crystal, symmetry, system, experimental value, method, remark, result
BaNd2BeO5, P21/c, -, -, r2SCAN, -, closest Be–O contact distance 1.62 Å; closest Nd–O contact distance 2.37 Å; closest Ba–O contact distance 2.69 Å
hexagonal SrNiO3, P63/mmc, electrons, -, r²SCAN+U + SOC, -, thermoelectric power (TEP) at 600 K with doping of 1e+18 per cubic centimetre -786 μV/K; thermoelectric power (TEP) at 600 K with doping of 1e+19 per cubic centimetre -588 μV/K; thermoelectric power (TEP) at 600 K with doping of 1e+20 per cubic centimetre -390 μV/K; thermoelectric power (TEP) at 600 K with doping of 1e+21 per cubic centimetre -198 μV/K
Fe2SeS, P4mm, -, -, r²SCAN+rVV10 and HSE06, -, "k²_max (thickness-shear mode) 0.1 %; maximum e31,f 0.10 C/m²; maximum piezoelectric energy-harvesting figure of merit (FOM) 0.21 GPa"
NbP2S8, P-4n2, -, -, r2SCAN, -, largest longitudinal component of the piezoelectric stress tensor in any direction 0.02 C/m²; longitudinal d_max 1.1 pC/N; highest piezoelectric d constant for shear deformation 2.5 pC/N; magnitude of the piezoelectric charge constant under hydrostatic pressure 0.0 pC/N; maximum longitudinal piezoelectric voltage coefficient g33* 20.2 mV m/N; highest thickness coupling coefficient k_t² 0.1 %
TaOBr2Cl, C2/m, for T = 600 K, -, r²SCAN+rVV10, -, κ_lat 1.5 W/m-K; lattice thermal conductivity without isotope scattering 1.5 W/m-K; lattice thermal conductivity κL for 100 nm grains 1.4 W/m-K; lattice thermal diffusivity αL 0.90 mm²/s; heat capacity at constant volume (Cv) 1.62 MJ/(m³ K); heat-capacity-weighted anharmonic phonon linewidth as a percentage of frequency 7.2
TmCuS2, Pnma, for T = 300 K, -, r2SCAN, -, cubic anharmonic force as a percentage of the harmonic force at classical thermal displacements 22; percentage contribution of four-phonon processes to the scattering of heat-carrying phonons 18; Wigner coherence term as a percentage of total κL 9
Gd5Lu3O12, I212121, -, -, r²SCAN and HSE06, -, largest longitudinal component of the piezoelectric stress tensor in any direction 0.02 C/m²; longitudinal d_max 0.2 pC/N; highest piezoelectric d constant for shear deformation 0.5 pC/N; magnitude of the piezoelectric charge constant under hydrostatic pressure 0.0 pC/N; maximum longitudinal piezoelectric voltage coefficient g33* 1.2 mV m/N; highest thickness coupling coefficient k_t² 0.0 %
MoP2, Cmc2_1, -, -, r2SCAN, -, Mo-projected ⟨ωph⟩ 233 cm-1; P-projected ⟨ωph⟩ 337 cm-1
Al2MoO6, P4_2/mnm, -, -, r2SCAN, -, r.m.s. amplitude of thermal vibration of Al along the c-axis at T = 298 K 0.053 Å; √⟨u_⊥c²⟩ of Al at 298 K 0.067 Å; r.m.s. amplitude of thermal vibration of Mo along the c-axis at T = 298 K 0.047 Å; √⟨u_⊥c²⟩ of Mo at 298 K 0.058 Å; r.m.s. amplitude of thermal vibration of O along the c-axis at T = 298 K 0.062 Å; √⟨u_⊥c²⟩ of O at 298 K 0.067 Å
Bi4GeS7, Cm, -, -, r²SCAN+rVV10, -, Ps 2.8 μC/cm2; switching energy barrier ΔE (upper limit) 10.3 meV per atom; upper bound to the double-well depth of the polar distortion -8.4 meV per atom; energy of the nonpolar reference structure relative to the polar phase -8.4 meV per atom
PdIn6Ga2O8, Fm-3m, -, -, r2SCAN, -, Pd-projected ⟨ωph⟩ 210 cm-1; In-projected ⟨ωph⟩ 146 cm-1; Ga-projected ⟨ωph⟩ 234 cm-1; O-projected ⟨ωph⟩ 409 cm-1
CsSH, I4/m, electrons, -, r²SCAN + SOC, -, thermoelectric power (TEP) at 900 K with doping of 1e+18 per cubic centimetre -611 μV/K; thermoelectric power (TEP) at 900 K with doping of 1e+19 per cubic centimetre -414 μV/K; thermoelectric power (TEP) at 900 K with doping of 1e+20 per cubic centimetre -228 μV/K; thermoelectric power (TEP) at 900 K with doping of 1e+21 per cubic centimetre -94 μV/K
monoclinic KGdW2O8, -, for T = 300 K, -, r2SCAN, -, median MFP of heat-carrying phonons 7.3 nm; median group velocity of heat-carrying phonons 2.4 km/s; median relaxation time of heat-carrying phonons 3.0 ps
InCr(BF4)F2, P1, -, -, r²SCAN+U, -, cell volume per atom 16 Å³ per atom
rock-salt ScN, -, holes, -, HSE06 + SOC, -, (PF/τ)_max (300 K) 9.4 ×10¹⁰ W/(m K² s); (PF/τ)_max (600 K) 27 ×10¹⁰ W/(m K² s); (PF/τ)_max (900 K) 48 ×10¹⁰ W/(m K² s)
ZnO, P3m1, -, "ZnO (P63mc): zone-centre LO phonon 575 cm⁻¹ (A1, approximate, 0.2-0.8 at.% Mn-implanted, annealed at 700 °C, Raman scattering); ZnO (wurtzite, P63mc): Debye temperature 419.1 K (298 K, from elastic constants, Hill average of single-crystal elastic constants, ultrasonic pulse)", r2SCAN, -, highest phonon frequency ω_max 564 cm-1; highest zone-center longitudinal optical phonon frequency 564 cm-1; centroid of the phonon DOS 318 cm-1; Debye characteristic temperature from the first moment of the phonon spectrum 611 K; largest frequency gap in the phonon band structure 114 cm-1; zero-point energy 59.2 meV per atom
LaCuZnP2, P3m1, -, -, r²SCAN + SOC, "The undoped crystal's own electrons and holes change the coefficient by 10 μV/K or more up to 10¹⁸ per cm³ at 300 K, up to 10¹⁹ at 600 K and up to 10²⁰ at 900 K, and the second set's often at heavier doping and lower temperature too. Those values, of which some even have their sign reversed, hang on the gap, and on giving electrons and holes the same relaxation time. r2SCAN usually makes a gap too narrow. HSE06 gives these bands a gap of 0.48 eV", ni at 300 K 1.6e+17 cm⁻³; ni at 600 K 5.5e+18 cm⁻³; ni at 900 K 2.5e+19 cm⁻³
Sr3Al4O9, P-1, conduction electrons, -, r²SCAN + SOC, -, thermoelectric power (TEP) at 300 K with doping of 1e+18 per cubic centimetre -388 μV/K; thermoelectric power (TEP) at 300 K with doping of 1e+19 per cubic centimetre -199 μV/K; thermoelectric power (TEP) at 300 K with doping of 1e+20 per cubic centimetre -61 μV/K
AlH3, Cmcm, at 300 K, -, r2SCAN, -, "κL,a 40 W/m-K; lattice contribution to the b-axis thermal conductivity 34 W/m-K; lattice thermal conductivity along the c axis 56 W/m-K"
BaSb, P-62m, holes, -, r²SCAN + SOC, "The undoped crystal's own electrons and holes change the coefficient by 10 μV/K or more up to 10¹⁹ per cm³ at 600 K and up to 10²⁰ at 900 K, and the second set's often at heavier doping and lower temperature too. Those values, of which some even have their sign reversed, hang on the gap, and on giving electrons and holes the same relaxation time. r2SCAN usually makes a gap too narrow. HSE06 gives these bands a gap of 0.51 eV", thermoelectric power (TEP) at 900 K with doping of 1e+18 per cubic centimetre -232 μV/K; thermoelectric power (TEP) at 900 K with doping of 1e+19 per cubic centimetre -165 μV/K; thermoelectric power (TEP) at 900 K with doping of 1e+20 per cubic centimetre 159 μV/K; thermoelectric power (TEP) at 900 K with doping of 1e+21 per cubic centimetre 82 μV/K
CaGa2Al2, I4/mmm, -, -, r2SCAN, -, percent expansion of the a axis for 1% volume expansion 0.36; percentage lattice strain Δc/c at 1% volume dilatation 0.27
Cu2CdSnSeS3, Cm, -, -, r²SCAN + SOC, "The undoped crystal's own electrons and holes change the coefficient by 10 μV/K or more up to 10¹⁸ per cm³ at 300 K, up to 10¹⁹ at 600 K and up to 10²⁰ at 900 K, and the second set's often at heavier doping and lower temperature too. Those values, of which some even have their sign reversed, hang on the gap, and on giving electrons and holes the same relaxation time. r2SCAN usually makes a gap too narrow. HSE06 gives these bands a gap of 0.97 eV", ni at 300 K 7.4e+16 cm⁻³; ni at 600 K 2.1e+18 cm⁻³; ni at 900 K 9e+18 cm⁻³
Ge2O3F2, P-1, at 600 K, -, r2SCAN, -, lattice thermal conductivity κL of an individual 100 nm crystallite along the a axis 3.5 W/m-K; lattice thermal conductivity κL of an individual 100 nm crystallite along the b axis 4.0 W/m-K; κL along c in a single 100 nm grain 3.5 W/m-K
ZnMoN2, P63/mmc, electrons, -, r²SCAN + SOC, "The undoped crystal's own electrons and holes change the coefficient by 10 μV/K or more up to 10¹⁸ per cm³ at 600 K and up to 10¹⁹ at 900 K, and the second set's often at heavier doping and lower temperature too. Those values hang on the gap, and on giving electrons and holes the same relaxation time. r2SCAN usually makes a gap too narrow. HSE06 gives these bands a gap of 0.98 eV", (PF/τ)_max (300 K) 18 ×10¹⁰ W/(m K² s); (PF/τ)_max (600 K) 49 ×10¹⁰ W/(m K² s); (PF/τ)_max (900 K) 88 ×10¹⁰ W/(m K² s)
AgSbTeO6, P-31c, for T = 600 K, -, r2SCAN, -, median speed of the phonons responsible for heat conduction along the hardest heat-flow direction 1.1 km/s; median relaxation time τ of the heat carriers in the most thermally resistive direction 3.0 ps
Cr2S3, P2_1/m, for T = 600 K, -, r2SCAN, -, median MFP of heat-carrying phonons 28 nm; median group velocity of heat-carrying phonons 3.1 km/s; median relaxation time of heat-carrying phonons 8.2 ps
Ba3Al2P4, Pnma, conduction electrons, -, HSE06 + SOC, -, thermoelectric power (TEP) at 600 K with doping of 1e+18 per cubic centimetre -671 μV/K; thermoelectric power (TEP) at 600 K with doping of 1e+19 per cubic centimetre -474 μV/K; thermoelectric power (TEP) at 600 K with doping of 1e+20 per cubic centimetre -283 μV/K; thermoelectric power (TEP) at 600 K with doping of 1e+21 per cubic centimetre -113 μV/K
CaBe2N2, I4/mcm, -, volume 10.64 Å³/atom (diffraction), r2SCAN, -, average linear thermal expansion coefficient at 300 K 10.6 ppm/°C; fully quasi-harmonic thermal expansion coefficient at 300 K 11.3 ppm/°C; thermodynamic Gruneisen parameter (300 K) 1.27; isochoric temperature derivative of pressure at 300 K 3.1 MPa/K; zero-point volume expansion 1.12 % of volume; volume V at T = 300 K 10.66 Å³ per atom
Ba3Sr3Bi2N2, P63/mmc, -, -, r²SCAN+rVV10, -, highest phonon frequency ω_max 409 cm-1; centroid of the phonon DOS 131 cm-1; Debye characteristic temperature from the first moment of the phonon spectrum 251 K; largest frequency gap in the phonon band structure 43 cm-1; zero-point energy 24.3 meV per atom; heat capacity per unit mass at constant volume and 298 K 0.212 J/(g K)
NbW6Mo, P4/mmm, -, -, PBEsol + SOC, -, total e–ph coupling constant 0.23; percentage of the electron-phonon coupling constant λ from the three lowest branches 14 %; superconducting critical temperature Tc 0.00 K; superconducting critical temperature Tc (anisotropic calculation) 0.00 K; electronic specific heat coefficient γ including electron-phonon enhancement 9.3 mJ/(K² mol of formula units); N_↑(EF) + N_↓(EF) 0.40 per eV per atom
TeSe2, R-3m, conduction electrons, -, r²SCAN + SOC, "The undoped crystal's own electrons and holes change the coefficient by 10 μV/K or more up to 10¹⁸ per cm³ at 300 K, up to 10¹⁹ at 600 K and up to 10²⁰ at 900 K, and the second set's often at heavier doping and lower temperature too. Those values hang on the gap, and on giving electrons and holes the same relaxation time. r2SCAN usually makes a gap too narrow. HSE06 gives these bands a gap of 0.32 eV", thermoelectric power (TEP) at 900 K with doping of 1e+18 per cubic centimetre -35 μV/K; thermoelectric power (TEP) at 900 K with doping of 1e+19 per cubic centimetre -67 μV/K; thermoelectric power (TEP) at 900 K with doping of 1e+20 per cubic centimetre -130 μV/K
AgBiO3, R-3, electrons, -, HSE06 + SOC, -, thermoelectric power (TEP) at 300 K with doping of 1e+18 per cubic centimetre -42 μV/K; thermoelectric power (TEP) at 300 K with doping of 1e+19 per cubic centimetre -49 μV/K; thermoelectric power (TEP) at 300 K with doping of 1e+20 per cubic centimetre -27 μV/K